Calculated properties

## Zn10SSe8Te [No. 8]
PET-MAD-S 1.6 (machine-learned potential) results
remark: without LO-TO splitting
top zone-centre optical mode: 289 cm^-1

## Bi3SbTe6, two-dimensional (2D) nanosheet, -3% biaxial strain in its plane
PBE+D3(BJ) results
electron band mass: 0.11 mₑ

## Pd2Ni2SiGe3 [No. 6], +3% uniaxial strain along [100]
LAK results
D(E) averaged from about 0.2 eV below to about 0.2 eV above E_F: 0.345 states/eV per atom

## ordered ScTe0.5Se0.5 [No. 156], +1.6% biaxial strain in the (0001) plane, other dimensions held
PBE+D3(BJ) results
remark: doubtful: the average over energy may be far from the value at the Fermi level itself, and can even change the other way
D(E) averaged from about 0.4 eV below to about 0.4 eV above E_F: 0.603 states/eV per atom

## ordered Ga0.5Al0.5Sb [No. 160]
vdW-DF-C09 results
Hill shear modulus: 29.33 GPa
Hill Young's modulus E_H: 74.23 GPa
elastic modulus C11: 97.05 GPa
elastic modulus C12: 33.19 GPa
elastic modulus C13: 27.71 GPa

## ordered W0.5Mo0.5S2 [No. 187]
r2SCAN+rVV10 results
volume: 18.1 Å³/atom

## PbSi4C5 [No. 160], -3.6% biaxial strain in the (0001) plane, other dimensions held
PET-OMat-S (machine-learned potential) results
remark: without LO-TO splitting
top zone-centre optical mode: 946 cm^-1

## Mg7Li [No. 187], -1% biaxial strain in the (0001) plane
vdW-DF-C09 results
volume: 21.7 Å³/atom

## wurtzite InN [P63mc], -1.5% uniaxial strain along [0001]
DFT (PBE) results
volume: 16.2 Å³/atom
observed: unstrained InN (P63mc): volume = 15.39 Å³/atom (diffraction)

## NiAs-type AlP [P63/mmc], +0.5% biaxial strain in the (0001) plane
r2SCAN meta-GGA results
D(E) averaged from about 0.2 eV below to about 0.2 eV above E_F: 0.110 states/eV per atom
total energy per atom referenced to zero strain: 0.595 meV atom⁻¹
average in-plane normal stress (+ tensile, − compressive): 1.165 GPa

## MgCdZn2O4 [Amm2], +1.5% uniaxial strain along [010], other dimensions held
PBE+D4 results
theoretical lowest direct band-gap energy E_dir: 0.698 eV

## W4MoC5 [Cm], at 20 GPa
r2SCAN meta-GGA results
D(E) averaged from about 0.2 eV below to about 0.2 eV above E_F: 0.142 states/eV per atom

## Pt3TeSe5 [P3m1], +2.4% biaxial strain in the (0001) plane
r2SCAN+D3(BJ) results
ε_⊥ (normal to the (0001) plane): -4.721 %

## ScPb2TaO6 [No. 25], +2% uniaxial strain along [001], other dimensions held
DFT (PBE) results
electron band mass: 0.36 mₑ

## BaCdBiF [P4/nmm]
PET-MAD-S 1.6 (machine-learned potential) results
remark: doubtful: the cell is unstable against strain in DFT
elastic modulus C44: 20.22 GPa

## In2GaAlAs2P2 [No. 25], +1.5% shear strain between [100] and [010]
PBE+D3(BJ) results
electron band mass: 0.09 mₑ